First-principles data

SnRuTe (space group P21/c, monoclinic)
functional: HSE06 hybrid DFT
calculated energy band gap: 0.6 eV

ZnIn2Se4 (space group Fd-3m, cubic)
functional: r2SCAN+rVV10
heat of formation: -0.7 eV atom⁻¹

In9Sn7PTe15 (space group R-3m, rhombohedral)
functional: r2SCAN+rVV10
heat of formation: -0.3 eV atom⁻¹

MgZr4O9 (space group C2/m, monoclinic), (2 0 1)-oriented surface
functional: r2SCAN meta-GGA
remark: may be polar
surface energy: 1.4 J m⁻²

Ni2RuSi3 (space group Pmm2)
functional: r2SCAN meta-GGA
heat of formation: -0.4 eV atom⁻¹

Si12O23 (space group P2)
functional: r2SCAN meta-GGA
calculated energy band gap: 4.9 eV

Mg2Ti3Pt23 (space group P2/m)
functional: RPBE
E_ads(H) from RPBE: -0.45 eV
adsorption energy of OH calculated with the RPBE functional: -0.49 eV
energy of adsorption of H minus that of OH using the Hammer–Hansen–Nørskov revised PBE (RPBE) functional: 0.04 eV

FeIr4Ga3 (space group R3)
functional: r2SCAN meta-GGA
heat of formation: -0.3 eV atom⁻¹

LaPrNi8Ru2 (space group Pmmm, orthorhombic), (2 0 1)-oriented surface
functional: r2SCAN meta-GGA
surface energy: 1.9 J m⁻²

Sc13Ru7IrPt6Si (space group P1, triclinic), (0 3 1)-oriented surface
functional: r2SCAN meta-GGA
surface energy: 1.9 J m⁻²

Sc2B3C (space group Fmmm, orthorhombic), (1 1 1)-oriented surface
functional: r2SCAN meta-GGA
surface energy: 2.2 J m⁻²

TiMoN2 (space group Pmm2, orthorhombic)
functional: OFR2
density: 7.35 g cm⁻³
D(EF): 0.04 per eV per atom

NbIn32Sn16Te15 (space group P2, monoclinic)
functional: r2SCAN+rVV10
heat of formation: -0.1 eV atom⁻¹

BiMgTeI3 (space group P3m1)
functional: HSE06 hybrid DFT
calculated energy band gap: 2.2 eV

ordered GaSb0.1P0.9 (space group Cm, monoclinic)
functional: r2SCAN+rVV10
volume: 21 A^3/atom

MgCu2Si2 (space group I4/mmm, tetragonal), (2 1 3)-oriented surface
functional: r2SCAN meta-GGA
surface energy: 1.1 J m⁻²

CaSc3O5 (space group Cmcm)
functional: r2SCAN meta-GGA
calculated energy band gap: 0.0 eV

SrSi2O2 (space group P-3m1, trigonal)
functional: r2SCAN meta-GGA
compression modulus: 91 GPa

GaWO4F (space group C2/c, monoclinic), hydrogen interstitial
functional: the study of a defect (r2SCAN, against HSE06's band edges)
defect formation energy E_f (EF at midgap, most favorable chemical potentials): 0.07 eV

Ba(O2)2 (space group R-3m, rhombohedral)
functional: r2SCAN+rVV10, harmonic
r2SCAN-calculated lowest optical vibrational frequency at Γ (minus sign for imaginary modes): 127 1/cm
highest optical phonon frequency at the Gamma point calculated with r2SCAN without LO/TO splitting: 1219 1/cm
r2SCAN frequency of the softest cell-doubling mode (imaginary shown as negative): 39 1/cm
softest unstable phonon frequency calculated with the r2SCAN functional (negative, or 0 if there is none): 0 1/cm
highest lattice vibrational frequency from the r2SCAN meta-GGA: 1219 1/cm
average phonon frequency (r2SCAN): 304 1/cm

HfPtB (space group Pmmm, orthorhombic)
functional: r2SCAN meta-GGA
magnetic moment: 0.0 μ_B/atom

K11Pt4(HSO3)4(SO3)4Br2Cl7 (space group P1, triclinic)
functional: r2SCAN meta-GGA
density: 3.26 g cm⁻³
energy above the convex hull of competing phases: 76 meV per atom
cohesive energy of the solid: 3.92 eV atom⁻¹

Cs2Cu2MgI6 (space group P21/m, monoclinic)
functional: HSE06 hybrid DFT
calculated lowest direct bandgap: 3.26 eV
calculated band gap with SOC: 3.16 eV

MoTe2O7 (space group Pmn21), interstitial Co
functional: the study of a defect (r2SCAN+rVV10, against HSE06's band edges)
defect formation energy E_f (EF at midgap, most favorable chemical potentials): 1.43 eV
formation energy of interstitial Co at mid-gap, referenced to elemental Co: 0.04 eV

Ba4Sb2O (space group Pnma, orthorhombic)
functional: r2SCAN meta-GGA
heat of formation: -1.7 eV atom⁻¹

AcBi12Sc11O36 (space group P1, triclinic)
functional: r2SCAN meta-GGA
density: 7.53 g cm⁻³

KMgAl3TiSi2O12 (space group C2, monoclinic)
functional: r2SCAN meta-GGA
average surface energy γ_avg of the Wulff particle: 0.66 J m⁻²
dominant facet family's share of the equilibrium crystal shape (ECS) area: 69 %

MgHfO3 (space group P63cm, hexagonal)
functional: HSE06 hybrid DFT
calculated lowest direct bandgap: 6.61 eV

Li4MgZn3N4 (space group P-43m, cubic)
functional: r2SCAN meta-GGA
heat of formation: -0.5 eV atom⁻¹

Mg11HgB18O39 (space group P3m1, trigonal)
functional: a hybrid's calculation of manganese's light (HSE06 ΔSCF on r2SCAN+U's structure, scaled to measurement)
Mn²⁺ emission energy: 2.3 eV

Lu2ScSi2 (space group P4/mbm)
functional: r2SCAN meta-GGA
heat of formation: -0.8 eV atom⁻¹

Mn2Al2Ge (space group P4/nmm, tetragonal), (1 1 2)-oriented surface
functional: r2SCAN meta-GGA
work function: 4.5 eV